Computed values

Q: What does r2SCAN meta-GGA give for NiPtAgCuAl₄ (Pmm2, orthorhombic)?
A: The atomic volume is 14.1 Å^3/atom.

Q: What does DFT (PBEsol) give for ZrV₂N (P4/nmm, tetragonal)?
A: The formation enthalpy is -0.95 eV per atom.

Task: estimate the SCAN result for CsBrF₂ (R3̄m, rhombohedral) (remark: doubtful: it relaxed to a cell whose proportions differ from the given one's by over 8%).
Answer: harmonic mean of the directional hole effective masses 3.454 m₀

Measurements on unstrained Ba2IrO4 (K2NiF4-type layered perovskite, tetragonal, I4/mmm) find a = 4.03, c = 13.333 Å.
Task: estimate the r2SCAN meta-GGA result for Ba₂IrO₄ (I4/mmm, tetragonal) (-1% (001) biaxial strain).
Answer: lattice constant a 3.982 Å, c-axis lattice parameter 13.44 Å, density ρ 8.274 g cm⁻³, average distance from each atom to its closest neighbor 2.214 Å, minimum first-shell distance around O 1.991 Å and distance from oxygen to the furthest atom in its first coordination sphere 2.078 Å

As measured, MgO (rock salt, Fm-3m) has a band gap of 7.7 eV.
Q: What does DFT (PBEsol) give for wurtzite MgO (P6₃mc, hexagonal)?
A: The theoretical VBM–CBM gap is 3.37 eV.

Q: What does HSE06 hybrid DFT give for Gd₂BiO₂ (I4/mmm, tetragonal) (shear strain of +4.5% between the [100] and [001] directions)?
A: The N(E) within ~0.2 eV of EF is 0.105 states/eV per atom, the spin polarisation of the electronic states near the Fermi level is -1.58 % and the largest local magnetic moment (spin contribution) is 6.924 Bohr magnetons.

Q: What does mBEEF give for TaNiCo4 (F-43m) (on the lattice of TaIrCo4)?
A: The N(E) within ~0.2 eV of EF is 1.073 states/eV per atom, the spin polarisation of the electronic states near the Fermi level is -56.96 % and the largest local magnetic moment (spin contribution) is 1.567 Bohr magnetons.

Q: What does SOGGA11 give for Li₃VO₄ (P2/c, monoclinic)?
A: The harmonic mean of the directional hole effective masses is 1.524 m₀.

Task: estimate the DFT (PBEsol) result for CoIrGeSi₃ (R3m, rhombohedral).
Answer: single-crystal elastic constant C33 203.3 GPa, single-crystal elastic constant C44 69.73 GPa, polycrystalline Poisson's ratio ν (Hill average) 0.374, longitudinal wave speed cL in a polycrystal 5.415 km/s, speed of sound (shear waves, polycrystal) 2.426 km/s and θD^el 335.4 K

Task: estimate the DFT (PBEsol) result for Au₃Ag₄Cu₂In₃ (P3m1, trigonal).
Answer: formation enthalpy 0.05 eV per atom

Task: estimate the r2SCAN meta-GGA result for K₂Cu₂TiSe₄ (C222, orthorhombic).
Answer: atomic volume 24.5 Å^3/atom

Q: What does HSE06 hybrid DFT give for TaCo₅Al₄ (P4/mmm, tetragonal) (remark: doubtful: it includes the strain energy of another functional's geometry)?
A: The formation enthalpy is -0.37 eV per atom.